VCoSb (space group F-43m), at 2.5 GPa by MACE-MPA-0 (machine-learned potential) -> lowest optical phonon at the zone centre (negative if imaginary) 172.1 cm⁻¹
Ge4S7O (space group P1) by DFT-PBEsol -> formation energy -0.43 eV/atom
BaSrLaRuO6 (space group R3), +3% uniaxial strain along [11-20] by SCAN0 (remark: not the ground state) -> magnetic moment 0.30 μB/atom
PbZn3Se2Te2 (space group Cm) by DFT-PBEsol (remark: doubtful) -> hole mass (harmonic mean over directions) 0.431 m_e
Au2AsPSe8 (space group P1) by r2SCAN+rVV10+SOC (remark: doubtful) -> electron effective mass 0.59 m_e
lithium iron fluoride (LiFeF4) (space group I-4) by HISS -> theoretical band gap 7.24 eV
Ba2Er2O5 (space group C2/m) by DFT-PBEsol -> shortest distance from O to its first shell of neighbours 2.180 Å, longest distance from O to its first shell of neighbours 3.100 Å
intermetallic Ba2Ni3 (space group P-3m1) by PET-OMat-S (machine-learned potential) -> lowest optical phonon at the zone centre (negative if imaginary) 28.73 cm⁻¹
anatase TiO2 (space group I41/amd), strained +4.5% in shear between [100] and [001] by DFT-r2SCAN (remark: doubtful) -> mean lattice thermal conductivity at 300 K 9.047 W/(m K), lattice thermal conductivity across the c axis at 300 K 10.80 W/(m K), lattice thermal conductivity along the c axis at 300 K 5.536 W/(m K), mean lattice thermal conductivity at 300 K with a single isotope of each element 9.075 W/(m K) [lab value: TiO2 (I41/amd): thermal conductivity = 13.9 W/(m K) (film, 345 nm, in the basal plane, 295 K, beam-offset time-domain thermoreflectance), thermal conductivity = 4.3 W/(m K) (film, 345 nm, along c, 295 K, time-domain thermoreflectance); TiO2 (anatase, I41/amd): thermal conductivity = 5.7 W/(m K) (300 nm polycrystalline sputtered film, through-thickness, electrical conductivity below 3 S/m, pulsed light heating thermoreflectance)]
NaFeSe2 (space group I-4m2) by MACE-MPA-0 (machine-learned potential) (remark: not the ground state) -> formation energy -0.44 eV/atom
GaAl2As2Sb (space group I-4m2), +2.25% uniaxial strain along [100] by DD-r2SCANH -> theoretical band gap 1.49 eV
SO3 (space group Pnma) by DFT-PBEsol (remark: doubtful) -> volume 10.8 Å³/atom [lab value: SO3 (Pna21): volume = 14.34 Å³/atom (diffraction)]
Na2ScBiS4 (space group P2/m) by DFT-HSE06 (remark: doubtful) -> hole mass (harmonic mean over directions) 0.798 m_e
Ta4V4Al3Sn (space group P2/m) by DFT-r2SCAN -> volume 15.9 Å³/atom
La3Y3Zn3Al2Ga (space group Imm2) by DFT-PBEsol -> density of states within about 0.4 eV of the Fermi level 0.792 states/eV per atom, shear modulus (Hill average) 33.77 GPa, Young's modulus (Hill average) 85.28 GPa, highest zone-centre vibration of the computed cell 234.5 cm⁻¹, energy of mixing from LaYZnAl and LaYZnGa in the F-43m structure -0.971 meV/atom, Poisson's ratio (Hill average) 0.263
Sr2AuAs (space group Fm-3m) by DFT-r2SCAN -> volume 27.5 Å³/atom
PbMgCd2TeSSe2 (space group P1) by PET-OMat-S (machine-learned potential) -> bulk modulus 28 GPa
cesium zinc thallium fluoride (CsZnTlF4) (space group I4mm), +3% uniaxial strain parallel to [001] by DFT-PBEsol -> lowest optical phonon at the zone centre (negative if imaginary) 31.29 cm⁻¹, mean electronic relative permittivity 2.925, long-wavelength refractive index (mean over directions) 1.710, birefringence (extraordinary less ordinary index) -0.056
intermetallic Sr5Ga (space group P4/mmm) by DFT-PBEsol -> formation energy -0.12 eV/atom
calcium tin fluoride (Ca3SnF2) (space group Cmcm) by PET-MAD-S 1.6 (machine-learned potential) -> volume 23.2 Å³/atom
MoO3-II (space group P21/m), -1.5% uniaxial strain along [001] by HSE06+BSE -> binding energy of the lowest direct exciton 1.191 eV, energy of the lowest bright exciton 3.400 eV, refractive index at 589 nm with excitons 2.452 [lab value: unstrained MoO3 (Pnma): refractive index = 2.3]
SrLaAgSe3 (space group Cmcm) by SevenNet-0 (machine-learned potential) -> volume 28.1 Å³/atom
intermetallic Mn2CoGa (space group F-43m), (001) plane strained biaxially by +3.6% by DFT-HSE06 -> magnetic moment 2.46 μB/atom [lab value: unstrained Mn2CoGa (F-43m): saturation moment per atom = 0.525 μB (5 K, magnetometry)]
manganese germanide (MnGe) (space group P6/mmm), at the lattice parameters of MnSn by HISS (remark: without LO-TO splitting) -> highest zone-center phonon 248 cm-1
scandium calcium bismuth oxide (ScCa2BiO6) (space group R3), strained +1.12% in shear between [0001] and [11-20] by WC -> theoretical band gap 2.40 eV
B3N2As (space group P3m1), pressurized to 8 GPa by DFT-PBEsol -> resistivity times mean free path, ρλ (along c) 22.86 10⁻¹⁶ Ω m²
PbB2O3F2 (space group P31m) by DD-PBE0+SOC -> theoretical band gap 7.36 eV
silver aluminum sulfide (AgAlS2) (space group P3m1) by r2SCAN+D4 -> theoretical band gap 2.30 eV [lab value: AgAlS2 (I-42d): band gap = 3.13 eV (single crystal, room-temperature gap)]
Ba4Po3S (space group Pm-3m) by PBEsol+SOC -> volume 41.6 Å³/atom
intermetallic VFePtPd (space group I-4m2) by DFT-r2SCAN (remark: doubtful; without LO-TO splitting) -> highest zone-center phonon 201 cm-1
NaTlS2 (space group P-6m2) by DFT-r2SCAN -> formation energy -0.56 eV/atom
2H-Au, +1% axial strain along [11-20] at fixed cross-section by OFR2 (remark: doubtful: the k-mesh, or the interpolation on it, may be too coarse) -> energy relative to the unstrained cell 1.260 meV/atom, uniaxial stress, positive in tension 2.324 GPa